1. orthorhombic Mo₃Tc₂Si₃ in Fmmm: r²SCAN mean atomic volume 13.8 Å^3/atom
2. cubic CuS in F4̄3m: r²SCAN mean atomic volume 17.2 Å^3/atom; vs experimental value: CuS (P63/mmc): volume 17.04 Å³/atom (diffraction)
3. tetragonal MnAg₃ in P4/nmm: r²SCAN mean atomic volume 16.8 Å^3/atom
4. Hf6Se2S in P-3m1, no spin: r²SCAN mean atomic volume 20.3 Å^3/atom
5. trigonal ZrS₂ in P3̄m1: vdW-DF-cx mean atomic volume 22.1 Å^3/atom
6. Tb5P2S3 in Immm: r²SCAN mean atomic volume 22.0 Å^3/atom
7. Zn4GeAs4 in P1: r²SCAN mean atomic volume 21.3 Å^3/atom
8. MgBi2 in R-3m, no spin: r2SCAN+rVV10 mean atomic volume 31.8 Å^3/atom
9. trigonal CoSi₃ in P3̄m1: r²SCAN mean atomic volume 13.6 Å^3/atom
10. La2Si2O7 in C2/m: r²SCAN mean atomic volume 14.7 Å^3/atom; vs experimental value: La2Si2O7 (P-1): volume 13.17 Å³/atom (diffraction)
11. monoclinic Li₂BiSbSe₄ in P2/m: r2SCAN+rVV10 mean atomic volume 23.4 Å^3/atom
12. triclinic In₃Ga₃TeSe₅Cl₆ in P1̄: HSE mean atomic volume 31.4 Å^3/atom
13. Pb3MgS4 in I-43m: r²SCAN mean atomic volume 24.5 Å^3/atom
14. wurtzite CdS: r2SCAN+rVV10 mean atomic volume 25.0 Å^3/atom; vs experimental value: volume 25.12 Å³/atom (diffraction)
15. cubic Be₃As₂ in Ia3̄: r²SCAN mean atomic volume 14.9 Å^3/atom
16. orthorhombic CuNbMo₂Se₆ in Cmc2₁: HSE mean atomic volume 20.4 Å^3/atom